First-principles data

TaPtS₂Se₂ (P3m1, #156), niobium dopant on a tantalum site, on 1 of 4 sublattice sites by LDA => density of states within about 0.4 eV of the Fermi level 0.325 states/eV per atom
hexagonal Fe₃Ge, (10-11) face, 6.0 Å thick by PBEsol => density of states within about 0.2 eV of the Fermi level 1.048 states/eV per atom, spin polarisation near the Fermi level -26.51 %, largest spin moment on one atom 2.427 μB
LiBi (P4/mmm), (110) surface, 11.8 Å film by vdW-DF-C09 (remark: doubtful) => surface energy 0.56 J/m2
MnAgIn₂Te₄ (I-42m, #121), cadmium dopant on an indium site, on 1 of 8 sublattice sites by PBEsol => density of states within about 0.4 eV of the Fermi level 0.285 states/eV per atom, spin polarisation near the Fermi level -67.53 %, net spin moment of the cell 17.32 μB, largest spin moment on one atom 3.989 μB
ZrTeSe₄ (P2/m, #10), vanadium dopant on a zirconium site, on 1 of 4 sublattice sites by rev-vdW-DF2 => calculated gap between filled and empty levels 0.000 eV
InAlP₂ (I-42d, #122) by r2SCAN => calculated band gap 1.99 eV; vs expt.: In0.5Al0.5P (zincblende random alloy, F-43m): smallest direct gap 2.6 eV (film, low-temperature optical absorption)
Cs₂RbScF₆, (110) slab, thickness: approx. 13 Å, indexing: ordered cell, substitution: Cl for outermost F by LDA => ionization energy 5.98 eV
NaSO₂Br (P2₁/m, #11), neutral vacant sodium site, periodic cell with 30 atoms by MS-B86bl => calculated widest gap near the Fermi level 2.003 eV, calculated gap between filled and empty levels 0.000 eV
La₄Y₄Sc (I4/mmm, #139), (101) face, 9.1 Å thick by PBEsol+SOC => density of states within about 0.2 eV of the Fermi level 2.052 states/eV per atom
ScZrN₂ (R-3m, #166) by PET-OMAD-S (machine-learned potential) => lowest optical phonon at the zone centre (negative if imaginary) 208.9 cm⁻¹
Mg₂Ga₂Al₃ (C2/m, #12), (100) face, 4.7 Å thick by HSE06 (remark: doubtful: it includes the strain energy of another functional's geometry) => surface energy 0.83 J/m2
rutile tin dioxide, (101) face, 8.0 Å thick by PBEsol => ionization energy 7.27 eV; vs expt.: SnO2 (P42/mnm): ionisation energy 7.9 eV (valence band maximum relative to vacuum)